Simulation summary

[r²SCAN] InCl (Cmcm, #63), (001)-oriented surface, 11.3 Å thick: E_vac − E_VBM = 5.21 eV
[PBEsol] ordered In0.5Al0.5P (P-4m2, #115), (100)-oriented surface, 10.0 Å thick: surface energy σ = 0.83 J m-2
[r2SCAN+rVV10] WS2 (P6_3/mmc, #194), atomically thin sheet, 1L: enthalpy of formation = -0.90 eV atom⁻¹
[PBE0] BiInTe3 (C2/m, #12), atomically thin sheet, 2-layer stack (remark: doubtful: the cells may differ in a second way, such as a distortion that only some of them made, so their differences needn't come from the stated change): conduction band minimum below the vacuum level = 4.82 eV
[PBE+D3(BJ)] In4Ga2TeSe5 (Cm): enthalpy of formation = -0.45 eV atom⁻¹
[PBEsol] Zr4Co4Bi3Sb (P-43m, #215): ρ = 9.821 g/cm3, avg. NN distance rNN = 2.634 Å, unit-cell parameter a = 6.110 Å, mean Bi–neighbor distance (4 nearest neighbors) = 2.658 Å, mean Sb–neighbor distance (4 nearest neighbors) = 2.610 Å
[LDA] ordered MgS0.5Se0.5 (R-3m, #166), (11-20)-oriented surface, 9.4 Å thick: conduction band minimum below the vacuum level = 3.90 eV
[PET-OMat-S (machine-learned potential)] Na3LiAgCl3Br2 (Imm2, #44), (100)-oriented surface, 7.9 Å thick: surface energy σ = 0.24 J m-2
[r²SCAN] Si5C (P-6m2, #187), neutral Vac_Si (site 4 of 5), Si-rich case, periodic cell with 36 atoms: formation enthalpy = 2.19 eV
[PET-OMat-S (machine-learned potential)] GeSi2N4 (Pm), neutral N vacancy (site 8 of 8), 28-atom cell, from the pure elements: formation enthalpy = 3.02 eV
[AM05] SeS (P4/mmm, #123): mean density of states in a window of roughly ±0.4 eV centred on EF = 0.507 states/eV per atom
[PBEsol] ordered In0.875Ga0.125N (P3m1, #156), neutral Vac_In (site 1 of 7), 48 atoms per supercell: mean outward displacement of first-shell atoms from the defect site = 0.181 Å, maximum host-atom displacement Δr_max = 0.193 Å
[LDA] YScAl2O6 (R3, #146): Debye temperature from elastic wave velocities = 694.1 K
[PBEsol] ordered Sn0.8Ge0.2Se0.2Te0.8 (R3m, #160), Sb_Te (site 3 of 4), 25% Sb substitution: unit-cell parameter a = 4.283 Å, unit cell dimension c = 53.40 Å, avg. dopant–NN distance (6 neighbors) = 3.011 Å, ΔV/V (per-atom volumes) = -2.980 %
[PBEsol] Sb2S3, I substituting for S (6-fold site) in a sheet, under -0.5% of biaxial strain in its plane, 8.33% I: work function φ = 4.62 eV
[PBEsol] ordered YScAl0.5In0.5N3 (P2/m, #10) (remark: doubtful): harmonic mean of the directional hole effective masses = 0.468 m0
[HSE03] Cu2ScAlO4 (P2/m, #10): calculated largest Eg near the Fermi energy = 3.179 eV, calculated HOMO-LUMO gap = 3.179 eV
[PBEsol] bcc Fe (Im-3m, #229): unit-cell parameter a = 2.788 Å, ρ = 8.556 g/cm3, avg. NN distance rNN = 2.415 Å, mean Fe–neighbor distance (8 nearest neighbors) = 2.415 Å; vs lab value: a = 2.932 Å (bcc, high-temperature, above 1394 C), density = 7.874 g/cm³ (at STP)
[PBEsol] Co3B (Pnma, #62), (010)-oriented surface, 9.8 Å thick: work function φ = 4.25 eV
[PBEsol] ZrSb, (001)-oriented slab, ~8 Å thick, outermost Sb replaced by Ga: mean density of states in a window of roughly ±0.2 eV centred on EF = 0.688 states/eV per atom
[rev-vdW-DF2] HfTaTe4 (P2/m, #10): enthalpy of formation = -0.54 eV atom⁻¹
[PBEsol] zincblende SnC (F-43m, #216), (110)-oriented surface, 9.0 Å thick hydrogen-passivated film: calculated minimum vertical band gap = 1.918 eV
[LDA] rhombohedral Sb (R-3m, #166), (0001)-oriented surface, 14.7 Å thick: surface energy σ = 0.38 J m-2
[PBEsol] ScIn2GaO6 (R3): effective mass of electrons = 0.27 m0
[PBE] LaYTaNbO8 (C2, #5): harmonic mean of the directional hole effective masses = 2.000 m0
[PBE+D3] BiTeCl (P6_3mc, #186), atomically thin sheet, 3-layer stack (remark: doubtful): E_vac − E_VBM = 4.39 eV
[PBEsol] Fe7Co (Im-3m, #229), Zn_Fe (next to 8 Fe), 7.14% Zn substitution: unit-cell parameter a = 5.622 Å, avg. dopant–NN distance (8 neighbors) = 2.459 Å, ΔV/V (per-atom volumes) = 1.309 %
[PBEsol0] Sc3In2GaN6 (P3m1, #156) (remark: doubtful: it includes the strain energy of another functional's geometry): ΔH_mix relative to ScInN2 (P3m1) and ScGaN2 (P3m1) = 15.72 meV atom⁻¹
[WC] 2H-TaS2, atomically thin sheet, 1L: work function φ = 5.94 eV; vs lab value: TaS2 (P63/mmc): work function = 5.6 eV
[PBEsol] TiTaGe2 (Amm2, #38), (010)-oriented surface, 9.0 Å thick: avg. NN distance rNN = 2.631 Å, film thickness (nucleus to nucleus) = 7.291 Å, shortest interatomic distance = 2.582 Å
[PBE] CaRbF3 (Pm-3m, #221): Voigt–Reuss–Hill shear modulus = 26.25 GPa, Young's modulus E in the Hill approximation = 66.46 GPa, C11 = 99.89 GPa, C12 = 21.05 GPa, C44 = 19.88 GPa, highest Γ-point phonon frequency of the simulation cell = 446.0 cm^-1; vs lab value: shear modulus = 27.28 GPa (cubic perovskite, 298 K, Hill average of measured single-crystal elastic constants, ultrasonic pulse)
[r²SCAN] B2NP (R3m, #160), Ge_B (next to 1 N), 1 out of 26: calculated largest Eg near the Fermi energy = 0.389 eV, calculated HOMO-LUMO gap = 0.000 eV